Calculated properties

Calculations on ZnGeP2 (P-4m2) (temperature: 300) with Boltzmann equation in PET-MAD, on a structure that the potential relaxed and DFT didn't yield a proportion of lattice thermal conductivity due to interband phonon tunnelling at 300 K (Boltzmann transport, machine-learned interatomic potential) of 0.13 %, a fraction of the scattering of heat-carrying phonons arising from four-phonon (4ph) processes at 300 K in a Boltzmann transport calculation with a machine learning interatomic potential (MLIP) of 12.3 %, a Λ50 at 300 K (phonon BTE, MLIP) of 472.4 nm, a lattice contribution to the a-axis thermal conductivity at 300 K (MLFF + BTE) of 51.61 W/(m K), a κL along b at 300 K (BTE, MLIP) of 51.61 W/(m K) and a c-axis lattice thermal conductivity at 300 K from the Boltzmann transport equation with a machine-learned potential of 46.43 W/(m K). Measurements on ZnGeP2 (I-42d) find a thermal conductivity of 35 W/(m K) (in the basal plane, 300 K). Measurements on ZnGeP2 (chalcopyrite, I-42d) find a thermal conductivity of 36 W/(m K) (single crystal, along c). With Boltzmann equation in PET-MAD, on a structure that the potential relaxed and DFT didn't, we obtain for chalcopyrite ZnGeSb₂ (temperature: 300) a proportion of lattice thermal conductivity due to interband phonon tunnelling at 300 K (Boltzmann transport, machine-learned interatomic potential) of 0.78 %, a fraction of the scattering of heat-carrying phonons arising from four-phonon (4ph) processes at 300 K in a Boltzmann transport calculation with a machine learning interatomic potential (MLIP) of 11.8 %, a Λ50 at 300 K (phonon BTE, MLIP) of 277.8 nm, a lattice contribution to the a-axis thermal conductivity at 300 K (MLFF + BTE) of 17.94 W/(m K), a κL along b at 300 K (BTE, MLIP) of 17.94 W/(m K) and a c-axis lattice thermal conductivity at 300 K from the Boltzmann transport equation with a machine-learned potential of 17.23 W/(m K). With Boltzmann equation in PET-MAD, on a structure that the potential relaxed and DFT didn't, we obtain for La₃Th₉Sb₁₃Te₃ (No. 146) (temperature: 300) a proportion of lattice thermal conductivity due to interband phonon tunnelling at 300 K (Boltzmann transport, machine-learned interatomic potential) of 11.59 %, a fraction of the scattering of heat-carrying phonons arising from four-phonon (4ph) processes at 300 K in a Boltzmann transport calculation with a machine learning interatomic potential (MLIP) of 4.2 %, a Λ50 at 300 K (phonon BTE, MLIP) of 28.2 nm, a lattice contribution to the a-axis thermal conductivity at 300 K (MLFF + BTE) of 1.25 W/(m K), a κL along b at 300 K (BTE, MLIP) of 1.25 W/(m K) and a c-axis lattice thermal conductivity at 300 K from the Boltzmann transport equation with a machine-learned potential of 1.40 W/(m K).